YFe4Si2 (P42/mnm): calculated and measured properties

Lattice constant c
- calculated, PBEsol: 3.685 Å
- experiment: 3.777 Å (polycrystal, 100 K, neutron powder diffraction)

Lattice constant a
- calculated, PBEsol: 6.999 Å
- experiment: 7.179 Å (polycrystal, 100 K, neutron powder diffraction)